Mg4Zn2S3Se3 (P3m1), on the lattice of Cd4Zn2S3Se3; CAM-B3LYP; calculated direct band gap 5.622 eV
Al2S2ClBr (Cm, monoclinic), biaxial ε_∥ = +2.4%, (010) plane; r2SCAN+D3(BJ); calculated direct band gap 3.859 eV
CdMg5S6 (C2/m, monoclinic); DFT-r2SCAN; calculated direct band gap 2.669 eV
Zn5CdSe6 (P-4m2, tetragonal); DFT-PBEsol; calculated direct band gap 1.026 eV [lab value: Zn5CdSe6 (alloy, F-43m): band gap 2.43 eV (295 K, free-exciton photoluminescence)]
Sc2S2Te (Immm, orthorhombic); DFT-r2SCAN; calculated direct band gap 1.554 eV
ZnCdS2 (P-4m2, tetragonal); DFT-PBEsol; calculated direct band gap 1.353 eV
Ga4NAs2Sb (I-4); M05-2X (remark: doubtful); calculated direct band gap 2.706 eV
Hg2Be2STe3 (Pmm2, orthorhombic), biaxial ε_∥ = -2%, (001) plane; evGW0@r2SCAN; calculated direct band gap 1.043 eV